Computed values

Q: What does PET-MAD-S 1.6 (machine-learned potential) give for substitutional Ti on the Nb site (Ti_Nb) in NbTa2C3 [C2/m, monoclinic] (1 out of 5)?
A: The ΔE_sub is -0.96 eV.

Task: estimate the PBE result for a neutral In self-interstitial (In_i) in ordered InP0.5As0.5 [P-4m2, tetragonal] (relative to the pure elements, supercell of 32 atoms).
Answer: ΔE_f 2.74 eV

Q: What does PBE give for VTiO4(100) [Cmmm, orthorhombic] (6.5 Å slab)?
A: The average nearest-neighbor distance ⟨d_NN⟩ is 1.832 Å, the separation of the film's two opposite outermost atomic planes is 6.089 Å and the shortest interatomic distance is 1.737 Å.

Task: estimate the PBE result for AlB3N2P2 [Imm2, orthorhombic] (remark: doubtful).
Answer: directional harmonic mean hole mass ⟨1/m_h*⟩⁻¹ 0.927 mₑ

Q: What does r²SCAN give for substitutional Sb on the Te site (Sb_Te) in Hf3SSe4Te [P3m1, trigonal] (1 out of 4)?
A: The electronic density of states near the Fermi level (within about 0.4 eV) is 0.153 states/eV per atom.

Task: estimate the RPBE result for WC-type niobium nitride [P-6m2, hexagonal].
Answer: electronic density of states near the Fermi level (within about 0.2 eV) 0.109 states/eV per atom

Task: estimate the HSE06 result for beta-silicon nitride(0001) (7.3 Å slab).
Answer: ionization potential (IP) 6.62 eV

Task: estimate the PET-MAD-S 1.6 (machine-learned potential) result for Al4ScYN6 [Pm, monoclinic].
Answer: transverse wave speed c_T in a polycrystalline solid 4.730 km/s and Debye temperature from elastic constants 711.5 K

Q: What does LDA give for a sheet of WSeTe [P-3m1, trigonal] (2-layer slab) (remark: doubtful)?
A: The ionization potential (IP) is 5.58 eV.

Q: What does PBEsol give for substitutional N on the O site (N_O) (site 4 of 6) in ordered W0.75Mo0.25O3 [P4, tetragonal] (4.17% N doping)?
A: The total magnetization of the cell is 1 μ_B and the largest local magnetic moment (spin contribution) is 0.406 μ_B.

Task: estimate the PBEsol result for the (110) surface of zinc-blende ZnSe [F-43m] (10.0 Å film).
Answer: conduction band minimum below the vacuum level 3.88 eV
Measurements on the (110) surface of ZnSe (F-43m) find an electron affinity of 4.12 eV ((110) face, photoemission ionisation energy minus band gap).

Task: estimate the PBE+U result for substitutional Pd on the Cu site (Pd_Cu) in ordered CuIn0.5Al0.5O2 [C2/m, monoclinic] (25% Pd doping).
Answer: total magnetization of the cell 1 μ_B and largest local magnetic moment (spin contribution) 0.361 μ_B

Q: What does PBE give for a neutral vacancy on the Hg sublattice (V_Hg) in InAlHgS2Se2 [C2, monoclinic] (supercell of 35 atoms)?
A: The total magnetization of the cell is 1.971 μ_B and the largest local magnetic moment (spin contribution) is 0.268 μ_B.

Q: What does PBEsol give for the (110) surface of MnCoAl2 [P4/mmm] (7.9 Å film)?
A: The average nearest-neighbor distance ⟨d_NN⟩ is 2.438 Å, the separation of the film's two opposite outermost atomic planes is 6.163 Å and the shortest interatomic distance is 2.389 Å.

Q: What does PBEsol give for NbHfCN(11-20) [R3m, rhombohedral] (9.6 Å slab) (remark: doubtful: it includes the strain energy of another functional's geometry)?
A: The γ_surf is 3.18 J/m2.

Task: estimate the r²SCAN+SOC result for neutral H in an interstitial position (H_i) in niobium (Nb) [Im-3m, cubic] (supercell of 32 atoms).
Answer: electronic density of states near the Fermi level (within about 0.4 eV) 1.264 states/eV per atom

Q: What does r²SCAN+rVV10 give for a neutral Mo-on-Te antisite defect (Mo_Te) in ordered MoS1.5Te0.5 [P3m1, trigonal] (relative to the pure elements, supercell of 24 atoms)?
A: The ΔE_f is 3.51 eV.

Q: What does LDA give for the (11-20) surface of CaHfNP [R3m] (5.3 Å film) (remark: doubtful: it includes the strain energy of another functional's geometry)?
A: The γ_surf is 1.53 J/m2.

Q: What does PBE+D3(BJ) give for Al3PAs2(11-20) [P3m1, trigonal] (8.0 Å slab)?
A: The conduction band minimum below the vacuum level is 4.25 eV.

Q: What does PBE+D3 give for Rb2Se3(110) [Cmc21, orthorhombic] (6.2 Å slab)?
A: The ionization potential (IP) is 3.63 eV.

Task: estimate the r²SCAN+rVV10 result for a sheet of graphite (C) [P63/mmc] (1 layer).
Answer: average nearest-neighbor distance ⟨d_NN⟩ 1.418 Å, vertical height h between the lowest and highest atoms 0.000 Å and a-axis lattice constant 2.456 Å

Q: What does PBEsol give for HgZnSeTe [R3m]?
A: The a-axis lattice constant is 4.315 Å, the c is 21.03 Å, the ρ_calc is 6.945 g/cm³, the average nearest-neighbor distance ⟨d_NN⟩ is 2.538 Å and the shortest interatomic distance is 2.430 Å.

Q: What does rev-vdW-DF2 give for the (110) surface of chalcopyrite LiInTe2 [I-42d] (4.6 Å film)?
A: The calculated VBM–CBM gap is 1.62 eV.
Experiment gives bulk LiInTe2 (chalcopyrite, I-42d) a band gap of 1.46 eV.

Q: What does PBE+D3(BJ) give for N substituting for S in 2H-TaS2 [P63/mmc] (1 in 16) (remark: doubtful)?
A: The electronic density of states near the Fermi level (within about 0.4 eV) is 0.613 states/eV per atom.

Q: What does PBE give for ordered Hf0.5Ti0.5Si(010) [Pmc21, orthorhombic] (10.3 Å slab)?
A: The electron work function is 3.95 eV.

Task: estimate the rVV10 result for a neutral Re vacancy in ReAg2Cl6 [R-3] (36-atom cell) (remark: not the ground state).
Answer: total magnetization of the cell 5 μ_B and largest local magnetic moment (spin contribution) 1.103 μ_B

Task: estimate the PBE+D3(BJ) result for the (010) facet of bismuth selenoiodide (BiSeI) [Pnma, orthorhombic] (6.3 Å slab) (remark: doubtful: it includes the strain energy of another functional's geometry).
Answer: γ_surf 0.45 J/m2

Q: What does r²SCAN give for Sb3AsSe3 [R3m, rhombohedral]?
A: The a-axis lattice constant is 10.98 Å and the c is 6.811 Å.

Q: What does PBE0@PBE give for a sheet of Janus SnSSe [P3m1, trigonal] (3-layer slab) (remark: doubtful)?
A: The conduction band minimum below the vacuum level is 5.26 eV.

Q: What does PBE+D3(BJ) give for ordered GaTe0.5Se0.5 [P-3m1, trigonal]?
A: The atomic volume is 27.2 Å³ per atom.

Task: estimate the HSE06 result for the (110) facet of thorium silicate (ThSiO4) [I41/amd, tetragonal] (5.0 Å slab).
Answer: calculated VBM–CBM gap 5.35 eV

Q: What does PBE give for CdGeFe4O8 [F-43m, cubic] (remark: doubtful: the cell and its end members may not have kept one structure)?
A: The mixing enthalpy with respect to Fd-3m GeFe2O4 and Fd-3m CdFe2O4 is 14.41 meV atom⁻¹.